DFT results

According to vdW-DF3-opt1, Nb2Mo3Si (niobium molybdenum silicide) (Cmmm, #65) has an energy of formation of -0.15 eV per atom. At the r²SCAN level, Li5PO (P4/mmm, #123) (remark: without LO-TO splitting) shows a top optical phonon of 593 cm⁻¹. At the HSE level, V6GaSb (Pm-3) (on the lattice of V6SnSb) shows a calculated band gap of 0.00 eV. At the r²SCAN+rVV10 level, L12 VNi3 shows a net moment of 0.27 μB per atom. According to PET-OMAD-S (machine-learned potential), zinc-blende CdS (uniaxial strain ∥ [110]: +2%, transverse dimensions constant) has an energy relative to the unstrained cell of 2.709 meV/atom and a uniaxial stress, positive in tension of 1.736 GPa. At the r²SCAN level, Al3InAs4 (aluminum indium arsenide) (P-43m, #215) (P = 1.5 GPa) shows a calculated smallest direct gap of 1.904 eV. At the GGA-PBEsol level, LiScAuGa intermetallic (F-43m, #216) shows an elastic constant C44 of 86.27 GPa, a Poisson's ratio (Hill average) of 0.272, a longitudinal speed of sound in a polycrystal of 4.535 km/s, a transverse speed of sound in a polycrystal of 2.537 km/s and an elastic Debye temperature of 334.2 K. According to r²SCANh, hexagonal diamond Si (P63/mmc) (+3% shear strain between [1-100] and [0001]) has a calculated smallest direct gap of 1.794 eV, an energy relative to the unstrained cell of 3.106 meV/atom and a shear stress of 1.651 GPa. In experiments on unstrained Si (phase not stated), the smallest direct gap is 3.4 eV (4 K). At the HSE level, TiPd2Zn intermetallic (P4/mmm, #123) shows a density of states within about 0.2 eV of the Fermi level of 0.573 states/eV per atom and a mean Fermi velocity of 4.333 10⁵ m/s. According to GGA-PBEsol, Bi4As2SeS3 (Cm, #8) has a transverse speed of sound in a polycrystal of 1.692 km/s and an elastic Debye temperature of 190.8 K. At the r²SCAN level, ZrAuCd2 (P4/mmm) shows a density of 10.54 g/cm³, a mean distance to the nearest neighbour of 2.967 Å, a lattice constant a of 4.196 Å, a lattice constant c of 4.590 Å and a mean distance from the Cd site to its 12 nearest neighbours of 3.062 Å. At the BEEF-vdW level, Pd8CuAu intermetallic (Cmmm, #65) shows a density of states within about 0.4 eV of the Fermi level of 1.515 states/eV per atom and an energy of mixing from Pd4Cu and Pd4Au in the I4/mmm structure of 0.303 meV/atom. At the r²SCAN level, V2O5 (vanadium oxide) (P-1, #2) (P = 6 GPa) shows a volume of 11.6 Å³ per atom. Experiment gives V2O5 (Pmmn) at ambient pressure a volume of 12.80 Å³/atom (292 K, diffraction). At the HSE level, zinc-blende AlP shows a calculated smallest direct gap of 4.184 eV. In the lab, AlP (F-43m) shows a smallest direct gap of 3.62 eV (zincblende, 300 K, excitonic gap, photoluminescence). According to r²SCAN, PtCuAl2 intermetallic (I4/mmm, #139) has a calculated band gap of 0.00 eV. According to MACE-MPA-0 (machine-learned potential), Li2Sc2STe3 (C2) has a lowest optical phonon at the zone centre (negative if imaginary) of 47.58 cm⁻¹.